Computed values

AlB3N2As2 [Cmm2] / HSE06 hybrid DFT / calculated band gap: 0.00 eV
AgAl [P4mm] / HSEsol+SOC / calculated band gap: 0.00 eV
Al₂InNP₂ [Imm2] / SCAN / calculated band gap: 1.28 eV
HfS₃ [P2₁/m], under uniaxial strain of +1% in the [100] direction / MS2 / calculated band gap: 1.29 eV [experiment: unstrained HfS3 (P21/m): band gap = 1.95 eV]